First-principles data

We ran r2SCAN meta-GGA on a neutral C vacancy (V_C) in rock-salt tantalum monocarbide (space group #225) (32-atom cell) and found that its mean outward shift of the defect site's first shell of neighbours is 0.022 Å and its largest shift of a host atom is 0.022 Å. In experiments on AgC4NH3I (P-1), the optical gap is 2.92 eV (powder, diffuse reflectance). We ran SG4 on AgC4NH3I (space group P-1) and found that its computed widest gap near the Fermi level is 1.510 eV and its computed gap between filled and empty levels is 1.510 eV. We ran r2SCAN meta-GGA on the Fe5O8(100) surface (space group #12) (4.8 Å film) and found that its work function is 5.14 eV. When Al3RuTi2 (space group #194) is calculated with rev-vdW-DF2, the density of states within about 0.4 eV of the Fermi level is 0.936 states/eV per atom.